First-principles data

trigonal W₄S₅Se₃ (P3m1), P = 0.5 GPa by GFN1-xTB (tight binding) (remark: doubtful: it relaxed to a cell whose proportions differ from the given one's by over 8%; without LO-TO splitting) -> highest Γ-point phonon frequency 446 cm-1
B2 CoFe (Pm-3m) by HSE12s -> volume 12.1 Å³/atom; vs observed: volume = 11.66 Å³/atom (diffraction)
rhombohedral MgHg₄S₄Se (R3m), ε_biax = +0.8% in the (0001) plane by r²SCAN (remark: without LO-TO splitting) -> highest Γ-point phonon frequency 351 cm-1
BaMgCu2P2 (P-3m1), +1% biaxial strain in the (11-20) plane by HSE06 -> volume 19.1 Å³/atom
tetragonal GeSnS₄ (I-4) by r²SCAN -> volume 26.4 Å³/atom
trigonal Cd₃ZnS₂Te₂ (P3m1) by HSE06 (remark: without LO-TO splitting) -> highest Γ-point phonon frequency 307 cm-1
Gd3ScO (Pm-3m), +2.4% biaxial strain in the (001) plane, other dimensions held by MACE-MPA-0 (machine-learned potential) (remark: not the ground state) -> lowest zone-center optical phonon frequency (negative if imaginary) 81.68 cm-1
tetragonal LiAlSe₂ (I-42d) by AM05 -> volume 23.3 Å³/atom
CaLaAsTe (R3m) by PBEsol -> K0 52 GPa
rhombohedral Zn₇S₂Se₂Te₃ (R3m) by Stillinger-Weber (force field) -> K0 89 GPa
cubic ZnIr₂Ga (Fm-3m) by r²SCAN -> electronic DOS in a window of about ±0.2 eV centered on the Fermi energy 0.217 states/eV per atom, mean Fermi velocity ⟨vF⟩ 10.79 10⁵ m/s
tetragonal Rb₂CdF₂Br₂ (I4/mmm) by r²SCAN -> volume 25.5 Å³/atom
tetragonal AlB₂N₃ (I-4m2) by PBEsol (remark: without LO-TO splitting) -> highest Γ-point phonon frequency 1105 cm-1
Ga4TeS3 (P3m1), -2.25% biaxial strain in the (0001) plane by PBEsol+D3(BJ) -> E_strain 8.321 meV per atom, mean biaxial stress (tension positive) -2.643 GPa
tetragonal TaNbRu₄Co₂ (I4/mmm) by r²SCAN -> lowest zone-center optical phonon frequency (negative if imaginary) 73.35 cm-1
NaLi2Zr3Rh3Sn3 (Imm2) by SG4 -> formation energy per atom -0.69 eV/atom
tetragonal TiAlCo₂ (P4/mmm) by PET-OMat-S (machine-learned potential) -> volume 12.4 Å³/atom
tetragonal ErZrTi₂P₂ (I4mm) by HSE06 -> calculated E_gap 0.00 eV
rhombohedral Pb₃Sn₂Se₂Te₃ (R3m) by HISS -> calculated lowest direct bandgap 0.585 eV
tetragonal YNi₂Cu₄ (I4/mmm) by SevenNet-l3i5 (machine-learned potential) -> K0 122 GPa
trigonal MgZn₅S₄Se₂ (P3m1), ε_biax = +1% in the (0001) plane by PBEsol+D3(BJ) -> E_strain 1.828 meV per atom, mean biaxial stress (tension positive) 1.385 GPa
tetragonal Sr₄Cd₄SiGe₃ (I4mm) by SevenNet-0 (machine-learned potential) (remark: without LO-TO splitting) -> highest Γ-point phonon frequency 187 cm-1
cubic NiCuTe (F-43m) by optB86b-vdW -> electronic DOS in a window of about ±0.2 eV centered on the Fermi energy 0.527 states/eV per atom, mean Fermi velocity ⟨vF⟩ 5.854 10⁵ m/s
hexagonal Fe₃PbGe₂ (P-6m2), using the Fe₃Sn₂Pb cell parameters by AM05 -> net magnetic moment μ 1.23 μB/atom